Zr4TiCu [P4/mmm] was studied in r2SCAN, where its mean atomic volume equals 20.3 Å³/atom. α-molybdenum(IV) telluride ([11$\bar{2}$0] axis strained uniaxially by +2%) was studied in r2SCAN+rVV10, where its softest optical mode frequency at q = 0 (negative if unstable) equals 23.04 cm^-1, its direction-averaged lattice contribution to the thermal conductivity at room temperature equals 18.38 W/(m K), its lattice thermal conductivity perpendicular to the c axis at room temperature equals 26.44 W/(m K) and its orientation-averaged phonon thermal conductivity at room temperature for isotopically pure material equals 19.68 W/(m K). Experiment gives unstrained MoTe2 (P63/mmc) a thermal conductivity of 19 W/(m K) (single crystal, in the basal plane, 300 K, beam-offset TDTR). magnesium gold selenide (MgAu$_2$Se$_4$) [#88] was studied in optPBE-vdW, where its E$_{form}$ equals -0.39 eV/atom. TaTi$_3$Sb$_2$P$_2$ [#156] (constrained to the ZrTi$_3$Sb$_2$P$_2$ lattice) was studied in PET-OMat-S (machine-learned potential) (remark: without LO-TO splitting), where its maximum zone-center phonon frequency (no LO-TO splitting) equals 392 cm^-1. cesium lithium manganese telluride (CsLiMnTe$_2$) [#119] (+0.8% isotropic strain within the (001) plane) was studied in r2SCAN (remark: not the ground state), where its softest optical mode frequency at q = 0 (negative if unstable) equals 48.77 cm^-1. NbAu$_2$ intermetallic [#191] (under 12 GPa pressure) was studied in PET-OMAD-S (machine-learned potential), where its mean atomic volume equals 15.9 Å³/atom. In the lab, NbAu2 (P6/mmm) at ambient pressure shows a volume of 16.89 Å³/atom (diffraction). HfAuIn [F-43m] was studied in r2SCAN, where its theoretical bandgap energy equals 0.50 eV. Hf2ZrMoSe8 [C2/m] was studied in rVV10 (remark: not the ground state), where its degree of spin polarisation around E$_F$ equals 51.18 %. ordered Al$_{0.75}$Ga$_{0.25}$N [#221] was studied in HSE06, where its theoretical bandgap energy equals 3.35 eV. Experiment gives Al0.75Ga0.25N (alloy, wurtzite, P63mc) a band gap of 5.25 eV (film, 300 K, deep-UV photoluminescence). Within HSE06, In2Al3PAs4 [I-4m2] (at 8 GPa) is found to have a theoretical bandgap energy of 1.89 eV. calcium tin telluride (CaSnTe$_2$) [#123] (-1.5% isotropic strain within the (001) plane) was studied in revTPSS, where its theoretical direct band gap equals 0.274 eV. barium lead sulfide (BaPb$_3$S$_4$) [#65] ([010] axis strained uniaxially by -0.8%) was studied in PBEsol (remark: doubtful), where its mean high-frequency relative permittivity equals 12.14 and its long-wavelength index of refraction (isotropic average) equals 3.484. Within r2SCAN, BaAs$_2$B$_2$O$_7$ [#155] is found to have an electron effective mass m* of 0.90 m_e. Within r2SCAN, HfZr$_3$CN$_3$ [#221] is found to have an electronic DOS in a window of about ±0.2 eV centered on the Fermi energy of 0.277 states/eV per atom. Within PBEsol, Y3Sc5O4 [C2] is found to have a mean atomic volume of 16.8 Å³/atom. Within HSE06, Pb$_4$SnS$_3$Se$_2$ [#107] is found to have a theoretical direct band gap of 0.314 eV.